Calculated properties

Q: What does RPA give for antifluorite magnesium germanide (space group Fm-3m) (r²SCAN-relaxed geometry)?
A: The formation energy per atom is -0.38 eV per atom.
In the lab, it shows a formation enthalpy of -115 kJ/mol, or -0.398 eV/atom.

Q: What does rev-vdW-DF2 give for C15 GdFe2?
A: The a-axis lattice constant is 7.219 Å.
Measurements on GdFe2 (Fd-3m) find a = 7.4 Å (X-ray diffraction).

Task: estimate the optB88-vdW result for orthorhombic CsSmCdSe3 (space group Cmcm).
Answer: a-axis lattice constant 4.333 Å, unit-cell edge length b 15.849 Å and length of lattice vector c 11.274 Å
When it is measured, a = 4.3, b = 15.779, c = 11.201 Å (153 K, diffraction, on the paper's own axes).

Q: What does GGA-PBEsol give for B1 rubidium chloride (remark: of the electrons alone, at long wavelengths)?
A: The refractive index n is 1.55 and the double refraction is 0.000.
As measured, it has a refractive index of 1.479 (at 2000 nm).

Task: estimate the MS2 result for AlCl3 (space group C2/m).
Answer: formation energy per atom -1.67 eV per atom
As measured, AlCl3 (C2/m) has a formation enthalpy of -704.2 kJ/mol (298.15 K).

Task: estimate the GGA-PBEsol result for orthorhombic mercuric sulfate (space group Pmn21).
Answer: mean atomic volume 12.8 Å3/atom
When it is measured, the volume is 12.65 Å³/atom (diffraction).

Task: estimate the PET-MAD (a learned potential that was trained on r²SCAN), at its own relaxed structure and not DFT's result for alpha-lanthanum dicarbide.
Answer: formation energy per atom -0.32 eV per atom
When LaC2 (I4/mmm) is measured, the formation enthalpy is -17 kcal/mol (298 K).

Q: What does vdW-DF2 give for defect chalcopyrite HgIn2Te4 (space group I-4)?
A: The mean atomic volume is 40.6 Å3/atom.
When it is measured, the volume is 33.81 Å³/atom (diffraction).

Q: What does MS2 give for o-silicon phosphide?
A: The mean atomic volume is 22.4 Å3/atom.
Measurements on SiP (Cmc21) find a volume of 20.64 Å³/atom (293 K, diffraction).

Task: estimate the GGA-PBE result for danburite (CaSi2B2O8).
Answer: formation energy per atom -2.75 eV per atom

Task: estimate the r²SCAN result for rock-salt TmTe (space group Fm-3m) (4f electrons in the valence).
Answer: formation energy per atom -1.76 eV per atom

Task: estimate the r²SCAN+D4 result for Tl4CdI6 (space group P4/mnc).
Answer: formation energy per atom -0.76 eV per atom